DFT results

I2Mg (P6_3mc, hexagonal)
functional: r2SCAN+rVV10
density ρ: 4.49 g cm⁻³
decomposition energy ΔEd (compound minus competing phases): -654 meV atom⁻¹
E_coh: 2.80 eV/atom
experiment: I2Mg (P-3m1): cohesive energy 174.3 kcal/mol (298 K); I2Mg (hexagonal, P-3m1): density 4.43 g/cm³

Ag4Sc (I4/m, tetragonal)
functional: r2SCAN
shear modulus: 39 GPa
E-modulus: 105 GPa

Ni2P (Fm-3m)
functional: PBE
density ρ: 6.80 g cm⁻³
decomposition energy ΔEd (compound minus competing phases): -22 meV atom⁻¹
E_coh: 4.84 eV/atom
density of states at the Fermi level: 0.83 per eV per atom
experiment: Ni2P (hexagonal, P-62m): density 7.33 g/cm³

Mg2NCl (P4/nmm)
functional: HSE06
calculated direct band gap: 2.05 eV

orthorhombic Ag2O4S (Fddd, orthorhombic)
functional: r2SCAN+D4
formation energy from the elements: -1.01 eV/atom
experiment: formation enthalpy -716 kJ/mol (298.15 K, evaluated thermochemical table)

FeB-type BHf
functional: r2SCAN
formation energy from the elements: -0.80 eV/atom
experiment: BHf (phase not stated): formation enthalpy -47 kcal/mol, or -1.02 eV/atom (298 K)

NiScSn (Pnma, orthorhombic)
functional: r2SCAN
calculated band gap: 0.00 eV

CaGe3 (I4/mmm, tetragonal)
functional: r2SCAN
calculated band gap: 0.00 eV
experiment: band gap 0 eV (a metal, no gap)

CuGaNi2 (I4/mmm, tetragonal), NSP calculation
functional: r2SCAN
formation energy from the elements: -0.26 eV/atom

BaO6Sb2 (P6_3/mcm, hexagonal)
functional: r2SCAN
formation energy from the elements: -2.07 eV/atom

Fe7O16V3 (Cm, monoclinic)
functional: r2SCAN+U
volume: 10.7 Å³ per atom

NaMnO2 (Pmmn)
functional: PBE
formation energy from the elements: -1.72 eV/atom

PtTe (R-3m, rhombohedral)
functional: r2SCAN+D4
magnetic moment: 0.00 μB/atom

NbO4Rh (I4_1md, tetragonal)
functional: PBE
magnetic moment: 0.00 μB/atom

Tl2BaHgF6 (R3)
functional: PBEsol
formation energy from the elements: -2.20 eV/atom

MnO4Rb3 (P2_1/m, monoclinic)
functional: r2SCAN+U
volume: 19.9 Å³ per atom